First-principles data

Compound & Space group & Case & Functional & Volume [Å³ per atom] & experiment \\
\hline
Heusler MnCo2Si & Fm-3m & - & SevenNet-l3i5 (machine-learned potential) & 11.2 & volume = 11.09 Å³/atom (diffraction) \\
Cu6SnGa & Pmm2 & - & PBEsol & 13.0 & - \\
TiNbAl6 & C2/m & - & PBEsol & 15.6 & - \\
Rb3GaO3 & C2/m & - & MACE-MPA-0+D3(BJ) (machine-learned potential) & 20.1 & - \\
rock-salt cadmium(II) telluride & Fm-3m & - & PBE & 28.8 & CdTe (F-43m): volume = 34.01 Å³/atom (diffraction) \\
PdNiGe2 & P21/m & under biaxial strain of -3% in the (010) plane & PBEsol & 14.2 & - \\
InGaO3 & R32 & - & PBEsol & 11.2 & InGaO3 (P63/mmc): volume = 11.42 Å³/atom (diffraction) \\
AlB3N4 & C2/m & - & r2SCAN+rVV10 & 8.9 & - \\
Ga2B2N3As & Pmm2 & P = 2 GPa & LDA & 12.9 & - \\
Pb3HfNb2O9 & Cmmm & +1% uniaxial strain along [010] & PBE & 13.9 & - \\
In2PAs & P-4m2 & - & PET-MAD-S 1.6 (machine-learned potential) & 27.0 & - \\
Rb2Te (dirubidium telluride) & P63/mmc & P = 6 GPa & revPBE+D3(BJ) & 32.6 & - \\
Ge2Si & Imm2 & - & GFN1-xTB (tight binding) & 23.5 & - \\
GeSnO2 & P4mm & - & rev-vdW-DF2 & 16.0 & - \\
Hg4SSeTe2 & P3m1 & - & MACE-MPA-0 (machine-learned potential) & 33.0 & - \\
Mn4Ir7P6 & I4/mmm & - & PBE & 14.3 & - \\
HfMoN2 & P-3m1 & - & r2SCAN & 10.8 & - \\
SnSi2O6 & C222 & - & rigid-ion Morse (force field) & 16.8 & - \\
Cs4Cl3Br & Pmmm & - & PBE & 38.4 & - \\
Pb6SeTe5 & P-3m1 & -2% uniaxial strain parallel to [11-20] & PBEsol & 32.3 & - \\
TlGaTe2 (thallium gallium ditelluride) & I4/mcm & - & LDA & 28.2 & volume = 30.48 Å³/atom (diffraction) \\
In2GeHfO7 & Cm & - & PBE & 14.5 & - \\
Ti2V2Si3Ge & Pm & +2% uniaxial strain parallel to [010] & PBE & 14.5 & - \\
KLaZr2O6 & P4/mmm & P = 10 GPa & PBE & 13.6 & - \\